First-principles data

r²SCAN-L run on SnBe₂SiAs₄ (I-4) finished: volume = 21 Å³ per atom
PET-OMat-S (machine-learned potential) run on Ni₄TiSc (F-43m) finished: volume = 13 Å³ per atom
Stillinger-Weber (force field) run on Zn₂SeTe (P-4m2) finished: volume = 26 Å³ per atom
LDA run on B₂NP (P-4m2), +1.2% biaxial strain in the (110) plane finished: volume = 8 Å³ per atom
r2SCAN run on zircon-type hafnium silicate, +1.5% uniaxial strain along [001] finished: volume = 11 Å³ per atom; vs observed: unstrained HfSiO4 (I41/amd): volume 10.73 Å³/atom (diffraction)
PET-OMat-S (machine-learned potential) run on PdTiGe (P-62m) finished: volume = 16 Å³ per atom; vs observed: volume 15.52 Å³/atom (293 K, diffraction)
PBEsol run on gallium oxide (Ga₂O₃) (R-3) finished: volume = 10 Å³ per atom; vs observed: Ga2O3 (C2/m): volume 10.44 Å³/atom (273 K, diffraction)
MS1 run on Cu3Sn (P63/mmc) finished: volume = 14 Å³ per atom; vs observed: Cu3Sn (Cmcm): volume 14.28 Å³/atom (293 K, diffraction)
PBEsol run on Y₂TeSeF₂ (C2/m), -0.5% biaxial strain in the (010) plane finished: volume = 22 Å³ per atom
r²SCAN+rVV10 run on Hf3Ge (Pm-3m) finished: volume = 19 Å³ per atom
HISS run on GaNb₄C₂P (P-6m2) finished: volume = 14 Å³ per atom
HSEsol run on Cu₃HfSe₄ (P-43m) finished: volume = 23 Å³ per atom
rev-vdW-DF2 run on ZnIn4Sb4S (R3m) finished: volume = 34 Å³ per atom
PBEsol run on hexagonal tungsten disilicide, -0.5% uniaxial strain along [1-100] finished: volume = 13 Å³ per atom; vs observed: unstrained WSi2 (I4/mmm): volume 13.48 Å³/atom (diffraction)
PBEsol+D3(BJ) run on PbZnLiNaSe₄ (Pc) finished: volume = 26 Å³ per atom
vdW-DF-cx run on AlB2-type tantalum diboride finished: volume = 9 Å³ per atom; vs observed: volume 8.98 Å³/atom (diffraction)